[DFT-PBE] orthorhombic ordered Ba0.5Ca0.5MgZn (Amm2, no. 38), under biaxial strain of +1% in the (100) plane: volume = 26.9 Å³/atom
[DFT-PBEsol] monoclinic ordered Sn1.5Si0.5Pb (Cm, no. 8): volume = 33.7 Å³/atom
[DFT-PBEsol] monoclinic lithium metavanadate, uniaxial strain ∥ [001]: +1.5%: volume = 11.6 Å³/atom
[DFT-PBEsol] tetragonal Co4NiGe10 (I4/mmm, no. 139): volume = 14.6 Å³/atom
[DFT (LDA)] tetragonal ordered GeSe0.5Te0.5 (P4/mmm, no. 123), at 2 GPa: volume = 22.6 Å³/atom
[rigid-ion Morse (force field)] B1 magnesium oxide, under biaxial strain of +1% in the (001) plane: volume = 9.7 Å³/atom; vs observed: unstrained MgO (Fm-3m): volume = 9.31 Å³/atom (296 K, diffraction)
[DFT-PBEsol] hexagonal ordered Ta0.5Nb0.5C (P-6m2, no. 187): volume = 12.9 Å³/atom
[DFT (LDA)] tetragonal MnI2 (manganese iodide) (P4/mmm, no. 123) (remark: not the ground state): volume = 41.4 Å³/atom
[DFT-PBEsol] monoclinic NaMgBO3 (C2/c, no. 15), uniaxial strain ∥ [100]: -0.5%: volume = 10.0 Å³/atom; vs observed: unstrained NaMgBO3 (C2/c): volume = 10.02 Å³/atom (295 K, diffraction)
[DFT-PBE] trigonal ordered Cd0.5Hg0.5Te (P3m1, no. 156): volume = 37.2 Å³/atom
[MACE-MPA-0 (machine-learned potential)] KBiZr2O6 (Pmm2): volume = 15.1 Å³/atom
[SevenNet-l3i5 (machine-learned potential)] TiPtSi2 (Pmn21), -0.75% biaxial strain in the (001) plane: volume = 14.7 Å³/atom